DFT results

PBEsol predicts that tetragonal Ba2PtH4 [I4/mmm, no. 139] (remark: doubtful: two programs disagree under PBEsol) has a mean electronic relative permittivity of 7.372, a long-wavelength refractive index (mean over directions) of 2.715 and a birefringence (extraordinary less ordinary index) of -0.222.
PET-MAD-S 1.6 (machine-learned potential) gives Mg3SSe2 [Immm] (at 10 GPa) a volume of 17.4 Å³ per atom.
rSCAN predicts that cubic Pt3Rh [Pm-3m, no. 221] has a density of states within about 0.2 eV of the Fermi level of 1.728 states/eV per atom and a mean Fermi velocity of 3.533 10⁵ m/s.
PBEsol gives HfRuCu4 [F-43m] a lowest optical phonon at the zone centre (negative if imaginary) of 116.0 cm⁻¹, an electron-phonon coupling constant λ of 0.366 and an electrons' mean free path at 300 K of 2.968 nm.
Experiment gives unstrained LuVO4 (I41/amd) a volume of 12.80 Å³/atom (298 K, diffraction). r²SCAN predicts that zircon-type LuVO4 (+2% uniaxial strain parallel to [110]) has a volume of 12.8 Å³ per atom.
r²SCAN gives B3PAsSb [Imm2] (at 3 GPa) a lowest optical phonon at the zone centre (negative if imaginary) of 144.8 cm⁻¹, a mean lattice thermal conductivity at 300 K of 208.6 W/(m K) and a mean lattice thermal conductivity at 300 K with a single isotope of each element of 257.6 W/(m K).
N12 predicts that tetragonal V2In [I4/mmm, no. 139] ((001) plane strained biaxially by -1%) (remark: without LO-TO splitting) has a highest zone-center phonon frequency of 296 cm⁻¹.
Experiment gives unstrained AlN (P63mc) a volume of 10.43 Å³/atom (diffraction). r²SCAN gives wurtzite AlN [P63mc] (-1.2% biaxial strain in the (10-10) plane) a volume of 10.2 Å³ per atom.
Experiment gives Co2As2O7 (P-1) at ambient pressure a volume of 11.81 Å³/atom (295 K, diffraction). HSE06 predicts that β-Co2As2O7 [C2/m, no. 12] (P = 5 GPa) has a volume of 11.5 Å³ per atom.
HSE06 predicts that rhombohedral SnZn3Se4 [R3m, no. 160] has a density of 5.002 g/cm³, a mean distance to the nearest neighbour of 2.512 Å, a lattice constant a of 4.054 Å, a lattice constant c of 44.14 Å and a mean distance from the Sn site to its 4 nearest neighbours of 2.921 Å.
r²SCAN predicts that rhombohedral Sr2Au3Ge [R-3m, no. 166] has a density of states within about 0.2 eV of the Fermi level of 0.378 states/eV per atom, a shear modulus (Hill average) of 24.40 GPa, a Young's modulus (Hill average) of 65.68 GPa, an elastic constant C11 of 106.2 GPa, an elastic constant C12 of 52.03 GPa and an elastic constant C13 of 55.41 GPa.
PBEsol predicts that SrAgSi3 [I4mm] has a resistivity from phonons at 300 K (in the basal plane) of 14.40 μΩ cm, a resistivity from phonons at 300 K (along c) of 68.10 μΩ cm, an electron-phonon coupling constant λ of 0.452 and an electrons' mean free path at 300 K of 9.627 nm.
PBEsol gives MgPb2SnS4 [P2/m] a shear modulus (Hill average) of 31.83 GPa, a Young's modulus (Hill average) of 81.71 GPa, a highest zone-centre vibration of the computed cell of 242.3 cm⁻¹, a Poisson's ratio (Hill average) of 0.284, a longitudinal speed of sound in a polycrystal of 4.140 km/s and a transverse speed of sound in a polycrystal of 2.275 km/s.
MACE-MPA-0 (machine-learned potential) gives tetragonal TiNb2Al [P42/mmc, no. 131] a bulk modulus of 137 GPa.
LDA gives monoclinic Mg3CdO4 [C2/m, no. 12] a calculated band gap of 2.24 eV.
SCAN gives LiBa4B3N6 [Im-3m] a volume of 17.2 Å³ per atom.